* C3H2F6O4S2 (P2_1, No. 4): HSE06+D3 V/N 12.7 Å3/atom; vs measured: volume = 13.13 Å³/atom (294 K, diffraction)
* Al1 La2 Mn1 O6 (R-3, No. 148): DFT-LDA magnetic moment per atom 0.40 Bohr magnetons per atom